DFT results

When SrCs2F4 [I4/mmm, no. 139] is calculated with HSE06 hybrid DFT, the magnetic moment is 0.0 Bohr magnetons per atom.

When IrMgSr2O6 [I4/m, no. 87] is calculated with r2SCAN meta-GGA, the formation energy is -2.3 eV atom⁻¹.

We ran anisotropic Eliashberg theory in PBEsol on CdBaSi [P-6m2, no. 187] and found that its superconducting transition temperature from anisotropic Eliashberg theory is 0.5 K.

When K2MnB2O6 [R-3m, no. 166] is calculated with r2SCAN meta-GGA, the formation energy is -2.3 eV atom⁻¹.

We ran r2SCAN meta-GGA on Al3CuPd2Sc3 [P-62m, no. 189] and found that its volume per atom is 17 A^3/atom.

We ran HSE06 hybrid DFT on YCuSe2 [P3m1] and found that its calculated band gap is 2.1 eV.

We ran r2SCAN meta-GGA on IrLaGe2 [Cmcm, no. 63] and found that its magnetic moment is 0.0 Bohr magnetons per atom.

We ran HSE06 hybrid DFT on CuLi2As [F-43m, no. 216] and found that its volume per atom is 13 A^3/atom.

We ran r2SCAN+U+rVV10 on MnSiTeO6 [P-31c, no. 163] and found that its volume per atom is 11 A^3/atom.

We ran r2SCAN meta-GGA on Cu2Ac2O5 [P42/mmc, no. 131] and found that its crystal density is 8.97 g/cc, its E_hull (compound itself excluded from the hull) is 14 meV per atom and its atomisation energy per atom is 5.56 eV atom⁻¹.

When PtMnMg [Pnma, no. 62] is calculated with r2SCAN meta-GGA, the magnetic moment is 0.0 Bohr magnetons per atom.

When TbCrO4 (terbium chromate(V)) [I41/amd, no. 141] is calculated with r2SCAN+U (remark: 4f moments left out), the magnetic moment is 0.2 Bohr magnetons per atom.

We ran r2SCAN meta-GGA on Be2Os2LaC [P4/mmm, no. 123] and found that its magnetic moment is 0.0 Bohr magnetons per atom.

We ran r2SCAN meta-GGA on RuAsTe [P21/c, no. 14] and found that its calculated band gap is 1.1 eV.

When AlMgNaF6 [C2/m, no. 12] is calculated with r2SCAN meta-GGA, the crystal density is 2.99 g/cc and the atomisation energy per atom is 4.98 eV atom⁻¹.

In the lab, SiO2 (hexagonal) shows a density of 2650 kg/m³ (298 K). In the lab, SiO2 (phase not stated) shows a cohesive energy of 433 kcal/mol, or 6.26 eV per atom. When pyrite-type SiO2 [Pa-3] is calculated with r2SCAN meta-GGA, the crystal density is 4.55 g/cc, the E_hull (compound itself excluded from the hull) is 543 meV per atom and the atomisation energy per atom is 5.93 eV atom⁻¹.

We ran r2SCAN+rVV10 on BiAgCs2 [Cmcm, no. 63] and found that its calculated band gap is 0.0 eV.

Experimentally, W2O5 (phase not stated) has a formation enthalpy of -337.9 kcal/mol (298 K). When W2O5 (tungsten pentoxide) [C2/c, no. 15] is calculated with r2SCAN meta-GGA, the formation energy is -2.2 eV atom⁻¹.

When BeSiO3 [Ibam, no. 72] is calculated with G0W0 from r2SCAN, before the exciton, the calculated Eg (G0W0, no excitonic correction) is 9.29 eV.

We ran r2SCAN meta-GGA on PdCuRb2Cl5 [P4/mmm, no. 123] and found that its crystal density is 3.73 g/cc, its E_hull (compound itself excluded from the hull) is 11 meV per atom and its atomisation energy per atom is 3.17 eV atom⁻¹.

We ran r2SCAN+rVV10 on MgNb2N [P63/mmc] and found that its formation energy is -0.6 eV atom⁻¹.

We ran PBEsol+DMFT at 600 K with a fixed double counting, paramagnetic on VSb (vanadium antimonide) [Cmcm, no. 63] (double counting: fixed, kelvin: 600) and found that its energy gap from paramagnetic DMFT is 0.0 eV, its largest persistent on-site moment along one axis in the paramagnetic DMFT solution is 1.9 Bohr magnetons and its largest instantaneous local magnetic moment along one axis from DMFT is 2.59 Bohr magnetons.

When TlCl (Pm-3m) is measured, the band gap is 3.2 eV (single crystal, luminescence excitation spectra). When TlCl (thallium chloride) [Cmcm, no. 63] is calculated with HSE06 hybrid DFT, the calculated band gap is 3.0 eV.

When CuRuCe [P4/nmm, no. 129] is calculated with r2SCAN meta-GGA, the magnetic moment is 0.0 Bohr magnetons per atom.

We ran r2SCAN meta-GGA on InLi3P2 [I-42d, no. 122] and found that its volume per atom is 18 A^3/atom.

When ZnRhEr [Pnma, no. 62] is calculated with r2SCAN meta-GGA, the formation energy is -0.8 eV atom⁻¹.

When VCaHO2 [P4/mmm, no. 123] (element: V) is calculated with PBEsol+U+V, the mean Hubbard parameter U from linear-response calculations is 5.95 eV, the mean linear-response V (metal–ligand) is 1.45 eV and the d-orbital contribution to the valence band maximum from PBEsol+U+V is 24 %.

We ran DFT (PBE) on YRbCs2F6 [Fm-3m, no. 225] and found that its magnetic moment is 0.0 Bohr magnetons per atom.

Measurements on P3N5 (Imm2) find a volume of 9.25 Å³/atom (diffraction). When γ-triphosphorus pentanitride is calculated with r2SCAN meta-GGA, the volume per atom is 10 A^3/atom.

When (CH4N2)(C2N2S4) [P1, no. 1] is calculated with r2SCAN+D4, the magnetic moment is 0.0 Bohr magnetons per atom.

We ran r2SCAN meta-GGA on HgBrF [Pnma, no. 62] and found that its volume per atom is 25 A^3/atom.

When CoAcBr [P-3m1, no. 164] is calculated with r2SCAN+rVV10, the formation energy is -1.0 eV atom⁻¹.